Simulation summary

Calculations on F₄LiY in P4/mmm with TASK yield a mean electron mass of 2.61 m_e.
With DFT (PBEsol), we obtain for NSi in Pnnm a calculated band gap of 1.52 eV.
With DFT (r2SCAN), we obtain for La2Ag3Al in Cm a volume of 24.2 Å³/atom.
With DFT (PBEsol), we obtain for AgInTe₅Zn₃ in P1 a density of 5.884 g/cm³, a mean distance to the nearest neighbour of 2.648 Å, a lattice constant a of 7.203 Å, a lattice constant b of 7.571 Å, a lattice constant c of 11.57 Å and a mean distance from the Te site to its 4 nearest neighbours of 2.688 Å.
With SCAN+rVV10, we obtain for K2AuI in Fm-3m an energy of formation of -1.05 eV/atom.
With DFT (r2SCAN), we obtain for CdF₆LiRb in P312 (remark: without LO-TO splitting) a top optical phonon of 452 cm-1.
With DFT (r2SCAN), we obtain for Al₄As₃Ga₂P₃ in P4̄m2 a volume of 21.6 Å³/atom.
Experimentally, In2S3 (β, I41/amd) has a band gap of 2.0 eV. With r2SCAN50, we obtain for In₂S₃ in C2/m a calculated band gap of 4.24 eV.
With PBEsol+DMFT, we obtain for PdPtBr6 in R-3 a largest lasting moment of a d shell in the paramagnet of 0.412 μB, a largest instantaneous moment of a d shell of 0.980 μB and a mass enhancement of the quasiparticles of 1.331.
Calculations on LaNaSe₄Sr₂ in P2/m with PET-OMat-S (machine-learned potential) yield an energy of formation of -1.89 eV/atom.
Calculations on Bi₂NaO₆Ta in R3 (+3% equibiaxial strain in (101̄0), other strain components zero) with AM05 yield an energy relative to the unstrained cell of 11.56 meV/atom and a mean in-plane stress, positive in tension of 3.871 GPa.
With PBE0-1/3, we obtain for Al₂As₅B₂Ga in R3m a volume of 19.0 Å³/atom.
Calculations on Cu3Co4Ge2 in P-3m1 with hybrid DFT (HSE06) yield a net moment of 0.85 μB/atom.
Measurements on unstrained MoP (P-6m2) find a highest zone-centre phonon of 409 cm⁻¹ (single crystal, Raman at room temperature). With hybrid DFT (HSE06), we obtain for MoP in P6̄m2 (+0.8% [11̄00] uniaxial strain) (remark: without LO-TO splitting) a top optical phonon of 422 cm-1.
Calculations on Cr₃Ta₄ in P6/mmm with HISS+SOC yield a bulk modulus of 242 GPa.
With DFT (r2SCAN), we obtain for C₅Mo₄W in P6̄m2 a phonon-limited resistivity at 300 K of 9.5 μΩ cm.
Calculations on O₂Y in P1̄ with hybrid DFT (HSE06) yield a density of states within about 0.2 eV of the Fermi level of 0.176 states/eV per atom.
With SevenNet-0 (machine-learned potential), we obtain for B₂PdTi₂ in Cmmm (remark: doubtful: it relaxed to a cell whose proportions differ from the given one's by over 8%) a shear modulus (Hill average) of 71.95 GPa, a Young's modulus (Hill average) of 188.5 GPa, a Poisson's ratio (Hill average) of 0.310, a longitudinal speed of sound in a polycrystal of 6.304 km/s, a transverse speed of sound in a polycrystal of 3.307 km/s and an elastic Debye temperature of 490.8 K.
With DFT (r2SCAN), we obtain for I₄KNaTl₂ in P2/m (+3% [100] uniaxial strain) a volume of 42.1 Å³/atom.
Calculations on AsIn₃S₃ in Cm with r2SCAN+D4 (remark: doubtful) yield a mean electronic relative permittivity of 6.599 and a long-wavelength refractive index (mean over directions) of 2.569.
With DFT (PBEsol), we obtain for YScSi2 in Amm2 (on the lattice of YScGe2) a lowest optical phonon at the zone centre (negative if imaginary) of 164.7 cm⁻¹.
With hybrid DFT (HSE06), we obtain for Cl₄CsK₃ in Cmmm (biaxial ε∥ = +4.5%, (010) plane) a volume of 37.6 Å³/atom.
With MACE-MPA-0 (machine-learned potential), we obtain for OS₇Si₄ in P1 (remark: without LO-TO splitting) a top optical phonon of 899 cm-1.
With BLYP, we obtain for CuGeHf in P4/nmm (remark: doubtful: it includes the strain energy of another functional's geometry) an energy of formation of -0.33 eV/atom.